DFT results

IrVSi (F4̄3m)
functional: PBEsol
remark: without LO-TO splitting
highest zone-center phonon frequency: 319 cm⁻¹

R-niobium(V) oxide, sheared by +5.4% between the [010] and [001] axes
functional: r²SCAN
longest distance from O to its first shell of neighbours: 2.197 Å

InPd2Ga (Cmcm)
functional: LDA
density of states within about 0.2 eV of the Fermi level: 0.356 states/eV per atom

Sc3Ni2Zn (P4/mmm)
functional: HSE06
remark: doubtful
density of states within about 0.2 eV of the Fermi level: 0.473 states/eV per atom

RuYO₃ (Pnma)
functional: PBEsol
bulk modulus: 208 GPa

ScCuBaSe₃ (P2₁/m)
functional: HSE06
theoretical smallest direct gap: 1.236 eV

BaFe2C2 (I4/mmm), +3% biaxial strain in the (001) plane
functional: SOGGA
volume: 14 Å³ per atom

ordered Sn₀.₅Ge₀.₅C₃ (P3m1)
functional: PET-MAD-S 1.6 (machine-learned potential)
formation energy: 1.3 eV per atom

InCo₇ (Fm3̄m)
functional: r2SCAN+rVV10
volume: 12 Å³ per atom

AlIrRuTa (Pmmm)
functional: r²SCAN
theoretical band gap: 0.0 eV

Cu₂PtFe (P4mm)
functional: r²SCAN
density of states within about 0.2 eV of the Fermi level: 0.479 states/eV per atom
mean Fermi velocity: 5.464 10⁵ m/s
spin polarisation near the Fermi level: -40.68 %
largest spin moment on one atom: 3.186 μB

In₂CuAgSeS₃ (P1)
functional: r²SCAN
mean electron effective mass: 0.08 electron masses

barium pernitride (C2/c)
functional: HSE06
remark: without LO-TO splitting
highest zone-center phonon frequency: 1683 cm⁻¹

pyrite-type tin dioxide, sheared by +2.25% between the [110] and [001] axes
functional: HSE06
remark: without LO-TO splitting
highest zone-center phonon frequency: 672 cm⁻¹
lab value: unstrained SnO2 (rutile, P42/mnm): highest zone-centre phonon 776 cm⁻¹ (B2g Raman)

Hf₂Ge (I4/mcm)
functional: BEEF-vdW
theoretical band gap: 0.0 eV
lab value: band gap 0 eV (metallic, no gap)

CoPtO₂ delafossite
functional: PET-MAD-S 1.6 (machine-learned potential)
volume: 10 Å³ per atom

Bi₂BeK₂Cs₂ (R3̄m)
functional: PBEsol
remark: doubtful
static dielectric constant: 9

PtCo₂FeN (P4/mmm)
functional: PBEsol
net magnetic moment: 1.2 μB per atom

HgFe₂Y₃ (P4/mmm)
functional: LDA
remark: not the ground state
density of states within about 0.2 eV of the Fermi level: 1.410 states/eV per atom
spin polarisation near the Fermi level: -54.13 %
largest spin moment on one atom: 1.338 μB

AlGa₄P₄As (Imm2), biaxially strained by -0.8% in the (010) plane
functional: PBEsol
volume: 20 Å³ per atom

MnP-type nickel monosilicide (Pnma), (100) biaxial strain, ε∥ = +2%, ε⊥ = 0
functional: HSE06
theoretical band gap: 0.0 eV
lab value: unstrained NiSi (Pnma): band gap 0 eV (metallic, no gap)

Fr2PBr5 (I4mm)
functional: r²SCAN
volume: 41 Å³ per atom

zinc metastannate (R3̄), same cell size and shape as ZnTiO₃
functional: HSE06
theoretical smallest direct gap: 3.924 eV
lab value: unstrained ZnSnO3 (R-3): band gap 3.7 eV (powder, optical absorption)

AlMoB₄ (P6/mmm), -0.8% axial strain in the [11̄00] direction
functional: PBEsol
remark: without LO-TO splitting
highest zone-center phonon frequency: 918 cm⁻¹